HSE06 predicts that Lu2Ge2O7 (space group P41212) has a calculated smallest direct gap of 5.65 eV, a mass density of 7.24 g/cm³ and a formation energy with respect to competing phases of -19 meV/atom.

As measured, RbPb2Br5 (I4/mcm) has an optical gap of 3.51 eV (tetragonal layered, powder, optical absorption spectroscopy) and an optical gap of 3.36 eV (tetragonal (NH4)Pb2Br5 type, powder, 300 K, diffuse reflectance UV-Vis). HSEsol predicts that tetragonal RbPb₂Br₅ (space group #140) has a calculated smallest direct gap of 3.98 eV, a calculated energy gap including spin-orbit interaction of 3.19 eV, a mass density of 5.84 g/cm³ and a formation energy with respect to competing phases of -14 meV/atom.

HSE06 predicts that cubic NbIrSi (space group #216) has a calculated smallest direct gap of 1.75 eV.

HSE06 gives LuRuO4 (space group Pca21) a calculated smallest direct gap of 1.92 eV.

HSE06 predicts that triclinic Hg₂CdO₂(SO₄) (space group #2) has a calculated smallest direct gap of 3.25 eV.

r²SCAN+rVV10 gives ReCl5 (space group I4/m) a calculated smallest direct gap of 0.46 eV.

HSE06 predicts that orthorhombic BaSmCuS₃ (space group #63) (remark: 4f levels left out) has a calculated smallest direct gap of 2.32 eV.

HSE06 gives cubic Bi₂Nb₃Te₅ (space group #217) a calculated smallest direct gap of 1.04 eV.

PBE predicts that NaCuO (space group I4/mmm) has a calculated smallest direct gap of 1.39 eV.

rev-vdW-DF2 gives rhombohedral thallium(I) hydroxide (space group #166) a calculated smallest direct gap of 2.79 eV.

PBE predicts that monoclinic AuInBr₄ (space group #15) has a calculated smallest direct gap of 1.74 eV.

In the lab, CuBr (F-43m) shows a band gap of 2.94 eV (298 K). HSE06 predicts that rhombohedral copper(I) bromide (space group #160) has a calculated smallest direct gap of 2.31 eV.

PBE gives orthorhombic NaIO₂F₂ (space group #63) a calculated smallest direct gap of 4.38 eV.

HSE06 gives tetragonal CsPb₂Br₅ a calculated smallest direct gap of 4.11 eV.

HSE06 predicts that tetragonal Zr(OH)₂S (space group #99) has a calculated smallest direct gap of 3.67 eV.

r²SCAN+rVV10 predicts that KCaBi (space group Pnma) has a calculated smallest direct gap of 1.48 eV.

HSE06 predicts that trigonal Li₂ZnO₂ (space group #154) has a calculated smallest direct gap of 4.40 eV.

r²SCAN+U+rVV10 predicts that TiV2Cl6 (space group Pnn2) has a calculated smallest direct gap of 1.98 eV.

HSE06 predicts that tetragonal BaGe₂As₂ (space group #105) has a calculated smallest direct gap of 0.89 eV.

HSE06 predicts that triclinic Na₃MgNbO₅ (space group #2) has a calculated smallest direct gap of 5.54 eV.

HSE06 predicts that Pb(OH)2 (space group Pna21) has a calculated smallest direct gap of 4.05 eV.

HSE06 gives trigonal Ba₂ScTaS₆ (space group #164) a calculated smallest direct gap of 0.59 eV.

HSE06 predicts that orthorhombic strontium fluoride (space group #62) has a calculated smallest direct gap of 9.42 eV.

HSE06 predicts that rhombohedral thallium niobate (space group #148) has a calculated smallest direct gap of 3.86 eV.

r2SCAN gives monoclinic Li₂BaPbO₄ (space group #12) a calculated smallest direct gap of 2.19 eV.

HSE06 gives Rb2PdSe2 (space group Immm) a calculated smallest direct gap of 2.45 eV.

HSE06 gives monoclinic Pd₃Se₂S₄ (space group #15) a calculated smallest direct gap of 2.02 eV.

HSE06 gives Sr3Ga2P4 (space group C2/c) a calculated smallest direct gap of 1.88 eV.

r²SCAN+rVV10 gives tetragonal CsBa₂Cl₅ (space group #140) a calculated smallest direct gap of 5.53 eV.

HSE06 predicts that orthorhombic KCuSc₂S₄ (space group #63) has a calculated smallest direct gap of 1.85 eV.

r²SCAN+U gives orthorhombic manganese ferrite (space group #46) a calculated smallest direct gap of 1.11 eV.

HSE06 gives Na2ZnF4 (space group Fd-3m) a calculated smallest direct gap of 7.23 eV.